Calculated properties

crystal, space group, case, method, remark, result, observed
Ga4As3Sb, P3m1, at the lattice parameters of Al4As3Sb, DFT (PBEsol), -, mean distance to the nearest neighbour 2.487 Å; mean distance from the Ga site to its 4 nearest neighbours 2.514 Å, -
BaBe2N2, I4/mcm, -, LAK, -, volume 13.7 Å³ per atom, -
NiAl, R-3m, -, optB88-vdW, -, volume 12.6 Å³ per atom, NiAl (Pm-3m): volume 11.96 Å³/atom (diffraction)
face-centered cubic aluminium, -, under 5 GPa, DFT (PBEsol), -, density of states within about 0.2 eV of the Fermi level 0.367 states/eV per atom; mean Fermi velocity 14.80 10⁵ m/s; shear modulus (Hill average) 44.90 GPa; Young's modulus (Hill average) 117.8 GPa; elastic constant C11 154.1 GPa; elastic constant C12 79.54 GPa, "Al (Fm-3m) at ambient pressure: shear modulus 26 GPa (typical value), Young's modulus 70 GPa (bulk); Al (fcc, Fm-3m) at ambient pressure: C11 108 GPa, C12 61 GPa (single crystal)"
CaAgTeF, P4/nmm, -, r2SCAN meta-GGA, doubtful, hole mass (harmonic mean over directions) 0.497 m_e, -
Ga2BP3, P3m1, -, DFT (PBEsol), -, mean electron effective mass 0.36 electron masses, -
3R-silver indium oxide, -, +0.5% (0001) biaxial strain, DFT (PBEsol), -, bulk modulus 122 GPa, -
bcc columbium, -, -3% [110] uniaxial strain, GFN1-xTB (tight binding), -, volume 19.0 Å³ per atom, unstrained Nb (Im-3m): volume 18.56 Å³/atom (diffraction)
A15 Zr3Au, -, -, DFT (PBEsol), -, theoretical band gap 0.00 eV, "band gap 0 eV (a metal, no gap)"
TiTaCN, P4/mmm, -, MACE-MPA-0 (machine-learned potential), -, formation energy -1.09 eV per atom, -
hcp yttrium, -, under 1 GPa, DFT (PBEsol), without LO-TO splitting, highest zone-center phonon frequency 156 cm⁻¹, -
WMo, P4/nmm, -, r2SCAN meta-GGA, -, volume 15.8 Å³ per atom, -